First-principles data

- SnZrTe in No. 129: PBE+D3(BJ) density 7.871 g/cm³, mean distance to the nearest neighbour 2.980 Å, lattice constant a 4.050 Å, lattice constant c 8.684 Å, mean distance from the Sn site to its 8 nearest neighbours 2.964 Å; vs lab value: density 7.826 g/cm³ (tetragonal, calculated from X-ray cell), a = 4.06, c = 8.705 Å (single crystal, 296 K, single-crystal X-ray diffraction)
- GaInSe3 in No. 155: LDA density of states within about 0.2 eV of the Fermi level 0.128 states/eV per atom, shear modulus (Hill average) 19.57 GPa, Young's modulus (Hill average) 53.90 GPa, elastic constant C11 113.0 GPa, elastic constant C12 68.82 GPa, elastic constant C13 47.27 GPa
- PtSnHfSe6 in No. 156, on the lattice of HfTiPtSe6: PBE+D3(BJ) mean distance to the nearest neighbour 2.609 Å, mean distance from the Sn site to its 6 nearest neighbours 2.679 Å
- Ga2S2Se in No. 44, +2.4% biaxial strain in the (100) plane, other dimensions held: GW (G0W0 from PBE) computed smallest direct gap 1.681 eV
- Zn4SSe3 in No. 8: PBE (remark: doubtful: it includes the strain energy of another functional's geometry) energy of formation -0.7 eV/atom
- Hf3N2 in No. 160, -0.8% biaxial strain in the (10-10) plane: CHGNet 0.3.0 (machine-learned potential) volume 14 Å³/atom
- WPCl in P-6m2, at 2 GPa: PBE+D3(BJ) volume 16 Å³/atom
- SnPbO3 in No. 38: SCAN computed smallest direct gap 2.441 eV; vs lab value: SnPbO3 (Fd-3m): band gap 2.8 eV (powder, UV-vis diffuse reflectance)
- ScB7N8 in No. 8: PBE+D3(BJ) density 2.567 g/cm³, mean distance to the nearest neighbour 1.478 Å, lattice constant a 14.66 Å, lattice constant b 2.569 Å, lattice constant c 8.657 Å, β of the conventional cell 112.5 °
- cubic TiBaO3 in No. 221: PBE bulk modulus 163 GPa; vs lab value: bulk modulus 200 GPa (cubic perovskite)
- W2Ti2Se7Te in P3m1: vdW-DF-C09 computed band gap 0.0 eV
- MoRe2O9 in No. 65: LDA (remark: doubtful: it includes the strain energy of another functional's geometry) energy of formation -2.0 eV/atom